Computed values

| compound | symmetry | case | functional | V/N [A^3/atom] | measured |
|---|---|---|---|---|---|
| C$_{16}$H$_{11}$ITe | P1, triclinic | - | r2SCAN+D3(BJ) | 12.0 | - |
| PbHgSe2 | Pmc21 | - | PBEsol | 32.3 | - |
| Sc2Te3 | Fddd | at 2 GPa | PET-OMAD-S (machine-learned potential) | 27.2 | Sc2Te3 (Fddd) at ambient pressure: volume 29.41 Å³/atom (298 K, diffraction) |
| HfTi2Pd4Sb4 | Ama2 | - | PBEsol | 21.2 | - |
| TePCl | P3m1 | - | rev-vdW-DF2 | 24.7 | - |
| MnNi5Ga4 | P4/mmm | at 10 GPa | r2SCAN | 11.4 | - |
| VPt3Zn2 | P4/mmm | +1.6% biaxial strain in the (001) plane | PBEsol | 14.1 | - |
| Ge$_{4}$Sb$_{2}$S$_{7}$ | R$\bar{3}$m, rhombohedral | -2% axial strain in the [1$\bar{1}$00] direction | r2SCAN+rVV10 | 21.1 | - |
| BaTa$_{2}$Se$_{2}$S$_{4}$ | Cm, monoclinic | external pressure of 2 GPa | PBEsol | 25.9 | - |
| Ca$_{4}$ZnSe$_{5}$ | R$\bar{3}$m, rhombohedral | - | r2SCAN | 24.6 | - |
| Si$_{2}$SSe$_{3}$ | C2/m, monoclinic | ordered, space group C2/m, 50% unlike pairs | HSE06+D3 | 29.2 | - |
| Sc$_{3}$Ni$_{2}$Cu | P$\bar{3}$m1, trigonal | - | PBEsol | 15.6 | - |
| YSe2 | P4/nmm | - | PBEsol | 22.1 | - |
| K$_{3}$Ag$_{3}$SbAs | R3m, rhombohedral | - | HSE06 | 30.4 | - |
| La4IrRh3Au2 | Cm | +2.25% uniaxial strain along [100] | PBEsol | 22.4 | - |
| ZrNbSiGe | Pmmm, orthorhombic | (100) in-plane biaxial strain of -0.5% | PET-OMat-S (machine-learned potential) | 17.6 | - |